| Formula | Space group | Case | Theory | Remark | Result | experiment |
|---|---|---|---|---|---|---|
| Zr2Pt2GeSi | R3m, No. 160 | - | TASK | - | calculated smallest valence-to-conduction band gap at the same k-point 2.020 eV | - |
| AgAsO3 | C2/m, No. 12 | - | DFT (PBEsol) | - | volume 12 Å^3/atom | AgAsO3 (Pca21): volume = 13.57 Å³/atom (diffraction) |
| BAl3P2Sb2 | Cm, No. 8 | - | BEEF-vdW | - | formation energy from the elements -0.1 eV per atom | - |
| Sn3Ge3N8 | R-3m | - | r2SCAN meta-GGA | - | volume 12 Å^3/atom | - |
| MoWPt8 | P4/m, No. 83 | - | DFT (PBEsol) | - | formation energy from the elements -0.3 eV per atom | - |
| CdHg3Se3Te | Cm, No. 8 | - | PET-OMAD-S (machine-learned potential) | - | bulk modulus K 46 GPa | - |
| CoPdCu2In | P3m1, No. 156 | - | DFT (PBEsol) | not the ground state | elastic modulus C44 36.33 GPa; maximum local spin moment 1.476 μB | - |
| SnZn4Te2Se3 | Cm | - | LAK | doubtful: it includes the strain energy of another functional's geometry | formation energy from the elements -0.6 eV per atom | - |
| CrTe2 | Pa-3, No. 205 | - | DFT (PBEsol) | - | electronic density of states near the Fermi level (within about 0.4 eV) 0.609 states/eV per atom; spin polarisation of the electronic states near the Fermi level -7.61 %; maximum zone-centre vibrational frequency of the computational cell 237.6 cm-1; maximum local spin moment 2.596 μB | - |
| BaRhPO6 | P312 | - | HISS | - | harmonic mean of the directional hole effective masses 1.387 mₑ; maximum local spin moment 1.086 μB | - |
| BeO2 | Pa-3, No. 205 | - | r2SCAN meta-GGA | without LO-TO splitting | highest optical phonon frequency at Γ 964 cm-1 | - |
| BaSr3H4N4 | Imm2, No. 44 | - | DFT-LDA | - | formation energy from the elements -0.9 eV per atom | - |
| cubic diamond (C) | - | - | DFT (PBEsol) | without LO-TO splitting | highest optical phonon frequency at Γ 1306 cm-1 | highest zone-centre phonon = 1332 cm⁻¹ (diamond, single crystal, Raman) |
| InHgBi2As2 | Pm, No. 6 | on the lattice of CdHgBi2As2 | optPBE-vdW | - | electronic density of states near the Fermi level (within about 0.2 eV) 0.469 states/eV per atom | - |
| MgCd4S2Te3 | R3m, No. 160 | - | r2SCAN meta-GGA | - | a-axis length 4.428 Å; c 54.22 Å; volumetric mass density 4.983 g cm⁻³; avg. NN distance r_NN 2.636 Å | - |
| MgHgGe2As4 | I-4 | -2.4% uniaxial strain along [001] | r2SCAN meta-GGA | - | volume 25 Å^3/atom | - |